DFT results

According to LDA, monoclinic MgCd₃Te₄ (space group Cm) (under biaxial strain of +1.2% in the (010) plane) has a calculated smallest direct gap of 0.886 eV.
According to PBE, trigonal Mn₃PtNi₂Sb₃ (space group P3m1) has a density of states within about 0.2 eV of the Fermi level of 0.246 states/eV per atom, a spin polarisation near the Fermi level of 92.10 % and a largest spin moment on one atom of 3.619 μB.
According to r2SCAN, monoclinic Hf₂ZrGeO₈ (space group P2/m) has an electron effective mass of 0.57 m_e.
According to r2SCAN, hexagonal WMoP₂Br₂ (space group P6̄m2) has a density of states within about 0.2 eV of the Fermi level of 1.025 states/eV per atom.
At the PBEsol level, monoclinic HfTiW₂N₄O₄ (space group Cm) shows a hole mass (harmonic mean over directions) of 1.779 m_e.
At the SevenNet-l3i5 (machine-learned potential) level, rhombohedral Pb₂NbTiO₆ (space group R3m) shows a shear modulus (Hill average) of 54.19 GPa, a Young's modulus (Hill average) of 141.1 GPa, an elastic constant C11 of 208.5 GPa, an elastic constant C12 of 82.56 GPa, an elastic constant C13 of 78.18 GPa and an elastic constant C33 of 175.9 GPa.
At the LDA level, orthorhombic InGa₂AlSb₄ (space group Pmm2) shows a volume of 29.7 Å³/atom.
According to PBE, trigonal InGa₂PAs₂ (space group P3m1) has a shear modulus (Hill average) of 35.03 GPa, a Young's modulus (Hill average) of 87.70 GPa, an elastic constant C11 of 108.5 GPa, an elastic constant C12 of 34.97 GPa, an elastic constant C13 of 29.29 GPa and an elastic constant C33 of 126.4 GPa.
At the r2SCAN level, cubic TlPbI₃ (space group Pm3̄m) shows a lattice constant a of 6.285 Å, a density of 5.301 g/cm³ and a mean distance to the nearest neighbour of 3.403 Å. Experiment gives TlPbI3 (perovskite-like) a density of 6.6 g/cm³.
At the PBEsol level, L12 NbRu₃ (at 7.5 GPa) shows a density of states within about 0.2 eV of the Fermi level of 1.052 states/eV per atom, a mean Fermi velocity of 5.132 10⁵ m/s, a shear modulus (Hill average) of 153.9 GPa, a Young's modulus (Hill average) of 399.1 GPa, an elastic constant C11 of 462.5 GPa and an elastic constant C12 of 258.9 GPa.
At the PBEsol level, tetragonal ScGaAlN₃ (space group I4mm) (-3% (001) biaxial strain, out-of-plane dimension fixed) (remark: doubtful) shows a static dielectric constant of 43.2.
According to PET-OMAD-S (machine-learned potential), SrTiB4C4 (space group P4/m) has a bulk modulus of 166 GPa.
According to HSE06@PBE, GaAlBAs3 (space group P3m1) (+0.8% biaxial strain in the (0001) plane) has a calculated smallest direct gap of 0.764 eV.
According to vdW-DF-cx, WReS4 (space group P-6m2) has a density of states within about 0.2 eV of the Fermi level of 0.590 states/eV per atom.
According to B3LYP, KLaTiO4 (space group P4/nmm) (at 5 GPa) has a calculated band gap of 4.44 eV. Experimentally, KLaTiO4 (P4/nmm) at ambient pressure has a band gap of 4.09 eV (powder).
According to LDA, rhombohedral In₂Ga₃As₅ (space group R3m) has a volume of 24.4 Å³/atom.
At the PBE level, W3MoGeSi7 (space group I4mm) shows a volume of 13.9 Å³/atom.
According to PBEsol, cubic RbNaPtI₆ (space group F4̄3m) has a lowest optical phonon at the zone centre (negative if imaginary) of -68.72 cm⁻¹.
According to r2SCAN, rhombohedral KBiO₂ (space group R3̄m) (at 7.5 GPa) has a lattice constant a of 3.512 Å, a lattice constant c of 18.03 Å, a density of 7.244 g/cm³, a mean distance to the nearest neighbour of 2.462 Å, a shortest distance from K to its first shell of neighbours of 2.667 Å and a longest distance from K to its first shell of neighbours of 2.667 Å.
According to SevenNet-l3i5 (machine-learned potential), InAlTe2 (space group R-3m) has a bulk modulus of 32 GPa.
At the vdW-DF-cx level, Rh2O3(II)-type In₂O₃ shows a calculated smallest direct gap of 0.679 eV. In the lab, In2O3 (Ia-3) shows a band gap of 2.7 eV.
At the r2SCAN level, ZnPtAgGa (space group F-43m) shows a density of states within about 0.2 eV of the Fermi level of 0.294 states/eV per atom and a mean Fermi velocity of 11.12 10⁵ m/s.
At the PBEsol level, cubic perovskite CsCdCl₃ (under biaxial strain of +3% in the (001) plane) (remark: without LO-TO splitting) shows a highest zone-center phonon of 259 cm-1.
According to WC, orthorhombic Ru₃Ir (space group Pmm2) (+1.5% (010) biaxial strain, out-of-plane dimension fixed) has a density of states within about 0.2 eV of the Fermi level of 0.851 states/eV per atom and a mean Fermi velocity of 5.562 10⁵ m/s.
According to PBEsol, trigonal Cu₂InGaO₄ (space group P3̄m1) (ε_[0001] = +0.5%, uniaxial) has a mean transverse strain of -0.197 %.
According to AM05, WNbC (space group P3m1) has a formation energy of -0.35 eV/atom.
According to mBJ, MgZnO2 (space group Cm) (at 6 GPa) has a calculated band gap of 3.87 eV. Experimentally, Mg0.5Zn0.5O (alloy) has a band gap of 4.5 eV (film).
According to GFN1-xTB (tight binding), trigonal InAl₂P₃ (space group P3m1) has a volume of 23.1 Å³/atom.
According to PBE, orthorhombic Sb₂AlFeO₆ (space group Pmm2) (same cell size and shape as Sb₂RuFeO₆) has a largest spin moment on one atom of 4.138 μB.
According to PBEsol, trigonal Te (space group P3221) (-1.6% uniaxial strain along [1-100]) has a lattice constant a of 4.267 Å, a lattice constant c of 5.988 Å, a density of 6.665 g/cm³, a mean distance to the nearest neighbour of 2.912 Å, a shortest distance from Te to its first shell of neighbours of 2.912 Å and a longest distance from Te to its first shell of neighbours of 2.917 Å. In the lab, unstrained Te (hexagonal-rhombohedral, metallic, P3121) shows a density of 6.24 g/cm³. In the lab, unstrained Te (trigonal, P3121) shows a = 4.457, c = 5.929 Å (300 K).
According to BLYP, body-centered cubic Ta (ε_[110] = +1.6%, uniaxial) has a volume of 18.9 Å³/atom. Experimentally, unstrained Ta (Im-3m) has a volume of 18.01 Å³/atom (diffraction).
At the MACE-MPA-0 (machine-learned potential) level, In6P5As (space group P3m1) shows a lowest optical phonon at the zone centre (negative if imaginary) of 31.77 cm⁻¹.